Simulation summary

| crystal | space group | system | experiment | functional | remark | result |
|---|---|---|---|---|---|---|
| Mo₃W₃CoIr | R3 | - | - | DFT-LDA | doubtful: it includes the strain energy of another functional's geometry | formation energy 0.05 eV atom⁻¹ |
| fcc Cu | - | (111) surface plane, 10.3 Å film | work function 4.94 eV (single crystal, (111) face, clean surface) | PBE+D3 | - | electron work function 4.82 eV |
| WMoS₃Te | P3m1 | I_Te defect, 1 in 4 | - | PET-MAD-S 1.6+D3(BJ) (machine-learned potential) | - | substitution energy 0.86 eV |
| Cd3SSe2 | P3m1 | Li substituting for Cd (site 6 of 6), 1 in 18 | - | DFT (PBEsol) | - | a-axis length 4.213 Å; lattice constant c 20.85 Å; average nearest-neighbor distance at the 4-coordinate dopant site 2.499 Å; relative variation of the volume per atom -1.366 % |
| ordered MgS₀.₅Se₀.₅ | R3m | (112̄0) surface plane, 6.2 Å film | - | DFT (PBE) | - | specific surface energy 0.51 J m-2 |
| TiO₂ | Pnma | (010) surface plane, 3.7 Å film | TiO2 (rutile, P42/mnm): mean surface energy 2.2 J/m² (anhydrous surface) | DFT (PBEsol) | - | specific surface energy 0.38 J m-2 |
| ZrGe3Si2N8 | R-3m | neutral Si vacancy, 28-atom cell | - | DFT (PBEsol) | doubtful: the moment doesn't fit the electron count, so bands are partly filled on this k-mesh | total spin magnetic moment of the cell 0.707 μB; largest single-site spin moment (m_max) 0.092 μB |
| TaWC | P3m1 | - | - | DFT (PBEsol) | - | a-axis length 3.073 Å; lattice constant c 4.741 Å; crystallographic density D_x 16.14 g cm⁻³; ⟨d_NN⟩ 2.133 Å; closest atom–atom distance 2.118 Å |
| ZrSeTe | P3m1 | 2D slab, 4 layers | - | BLYP | doubtful | electron work function 4.62 eV |
| CsRbPt3S4 | Fmm2 | - | - | HSE06@PBE | - | calculated smallest direct gap 2.688 eV |
| GaSbTe₃ | R3m | 2D slab, 2 layers | - | DFT-LDA | doubtful | N(E) within ~0.2 eV of E_F 0.310 states/eV per atom |
| zinc-blende GaP | F-43m | (110) surface, 7.8 Å film | ionisation energy 6.01 eV ((110) face) | MS2 | - | E_vac − E_VBM 5.65 eV |
| TaP₂ | C2/m | (100) surface plane, 7.7 Å film | - | DFT-LDA | doubtful: it includes the strain energy of another functional's geometry | specific surface energy 2.84 J m-2 |
| InGa₅Te₆ | Cm | 2D slab, 1 layer | - | PBE+D3(BJ) | - | E_vac − E_VBM 4.97 eV |
| B2 MgAu | - | (110) surface plane, 4.6 Å film | - | MACE-MPA-0 (machine-learned potential) | - | specific surface energy 0.72 J m-2 |
| CaCdNi₅Zn₅ | P3m1 | - | - | DFT (PBEsol) | - | crystallographic density D_x 7.494 g cm⁻³; ⟨d_NN⟩ 2.512 Å; a-axis length 4.923 Å; lattice constant c 8.159 Å; average distance d_avg from Ca to the 19 nearest atoms 3.099 Å; average distance d_avg from Cd to the 19 nearest atoms 3.112 Å |